Calculated properties

We ran DFT-PBEsol on lead titanium niobium oxide (Pb2TiNbO6) [#25] and found that its density of states within about 0.2 eV of the Fermi level is 0.241 states/eV per atom.
When rubidium titanium platinum bromide (Rb4TiPtBr12) [#164] (+0.8% biaxial strain in the (0001) plane) is calculated with DFT-PBEsol, the strain normal to the (0001) plane is -0.203 %.
When wolfram [#194] is calculated with DFT-PBE (remark: without LO-TO splitting), the highest zone-center phonon is 211 cm-1.
Experimentally, unstrained Mn0.5Cr0.5O2 (alloy, orthorhombically distorted rutile, CaCl2 type, Pnnm) has a saturation moment per atom of 0.107 μB. When chromium manganese oxide (CrMnO4) [#65] (-2.25% uniaxial strain along [100], other dimensions held) is calculated with DFT-PBEsol, the magnetic moment is 0.15 μB/atom.
We ran DFT-PBE on Ga3AlN2As2 [Cm] (on the lattice of Ga3AlN2P2) and found that its calculated band gap is 0.00 eV.
We ran revPBE+D3(BJ) on rhombohedral aluminium carbide (-1.2% uniaxial strain along [1-100]) and found that its hole mass (harmonic mean over directions) is 0.737 m_e.
Experiment gives unstrained LaP (cubic, Fm-3m) a density of 5.18 g/cm³. When B1 lanthanum monophosphide (-3% biaxial strain in the (001) plane) is calculated with DFT-PBEsol, the density is 5.557 g/cm³, the mean distance to the nearest neighbour is 2.901 Å, the shortest distance from La to its first shell of neighbours is 2.901 Å, the longest distance from La to its first shell of neighbours is 3.016 Å and the strain normal to the (001) plane is 0.871 %.
When hafnium zirconium niobium sulfide (HfZrNb2S8) [#12] is calculated with PET-OMAD-S (machine-learned potential), the volume is 20.2 Å³/atom.
When intermetallic MnPtNi6 [#225] (+2.4% biaxial strain in the (111) plane, other dimensions held) is calculated with DFT-PBEsol, the density of states within about 0.2 eV of the Fermi level is 1.190 states/eV per atom, the spin polarisation near the Fermi level is -50.17 %, the largest spin moment on one atom is 3.535 μB, the energy relative to the unstrained cell is 19.56 meV/atom and the mean in-plane stress, positive in tension is 11.03 GPa.
When ordered Zr0.75Ti0.25Se2 [#38] is calculated with DFT-r2SCAN, the formation energy is -1.38 eV/atom.
We ran DFT-PBE on intermetallic CuInSn [#156] and found that its volume is 22.1 Å³/atom.
We ran DFT (LDA) on strontium palladium arsenide (SrPd2As2) [#139] (at 8 GPa) (remark: without LO-TO splitting) and found that its highest zone-center phonon is 271 cm-1.
When Al2GaB2As5 [#44] is calculated with DFT-r2SCAN, the longest distance from As to its first shell of neighbours is 2.414 Å.
As measured, CsI (Pm-3m) has a highest zone-centre phonon of 63.71 cm⁻¹ (measured phonon dispersion). We ran DFT-PBE on CsI [Fm-3m] (remark: without LO-TO splitting) and found that its highest zone-center phonon is 54 cm-1.
Experimentally, Bi (R-3m) has a = 4.55, c = 11.862 Å (α, rhombohedral, hexagonal axes) and a density of 9.8 g/cm³ (A7, 293 K). We ran DFT-PBEsol on rhombohedral elemental bismuth and found that its lattice constant a is 4.524 Å, its lattice constant c is 11.63 Å, its density is 10.10 g/cm³, its mean distance to the nearest neighbour is 3.077 Å, its shortest distance from Bi to its first shell of neighbours is 3.077 Å and its longest distance from Bi to its first shell of neighbours is 3.446 Å.
When HgMgSeTe [#160] is calculated with DFT-PBE, the density is 5.620 g/cm³, the mean distance to the nearest neighbour is 2.719 Å, the lattice constant a is 4.493 Å, the lattice constant c is 21.87 Å and the mean distance from the Mg site to its 4 nearest neighbours is 2.712 Å.
When nickel cesium selenide (Ni2CsSe2) [#139] is calculated with DFT-PBE, the formation energy is -0.52 eV/atom.
When Al3GaO6 [R-3] is calculated with DFT-PBEsol, the hole mass (harmonic mean over directions) is 1.843 m_e.
When intermetallic ZnLiAl [#99] is calculated with DFT-PBEsol, the formation energy is 0.01 eV/atom.
We ran rev-vdW-DF2 on SnGe4SeTe4 [#160] (+2.4% biaxial strain in the (0001) plane) and found that its calculated band gap is 0.53 eV.
When willemite-II trisilicon tetranitride [#220] is calculated with DFT (LDA) (remark: doubtful), the hole mass (harmonic mean over directions) is 1.280 m_e.
We ran DFT (LDA) on ordered GeS0.25Se0.75 [#6] (-1% uniaxial strain along [001]) and found that its volume is 20.9 Å³/atom.
When strontium titanium manganese oxide (Sr2TiMnO6) [#123] (+1.6% biaxial strain in the (001) plane, other dimensions held) is calculated with SCAN (remark: not the ground state), the largest spin moment on one atom is 2.645 μB.
We ran DFT-PBE on PtCoAl4 [I422] and found that its density of states within about 0.2 eV of the Fermi level is 0.553 states/eV per atom.
In the lab, CoTi (Pm-3m) shows a formation enthalpy of -82.6 kJ/mol (298 K, direct synthesis calorimetry). When CoTi [R-3m] is calculated with PET-OMat-S (machine-learned potential), the formation energy is -0.08 eV/atom.
We ran rVV10 on ordered GaTe0.5Se0.5 [#160] and found that its elastic constant C33 is 36.02 GPa, its elastic constant C44 is 10.16 GPa and its Poisson's ratio (Hill average) is 0.258.
We ran DFT-r2SCAN on intermetallic Fe2Co3Pt3 [#115] (remark: doubtful: it includes the strain energy of another functional's geometry) and found that its formation energy is -0.21 eV/atom.
When cesium sodium cobalt fluoride (Cs2NaCoF6) [#166] is calculated with DFT-PBEsol, the volume is 16.8 Å³/atom.
When In6ZnSiN8 [#156] is calculated with GFN1-xTB (tight binding), the elastic constant C44 is 25.68 GPa.
We ran DFT-r2SCAN on SnZn2SiO6 [#146] and found that its volume is 9.8 Å³/atom.
We ran LAK on Ag [Im-3m] and found that its density of states within about 0.2 eV of the Fermi level is 0.271 states/eV per atom and its mean Fermi velocity is 14.82 10⁵ m/s.
When MoTi4CAs4 [#156] is calculated with DFT-PBEsol, the volume is 14.9 Å³/atom.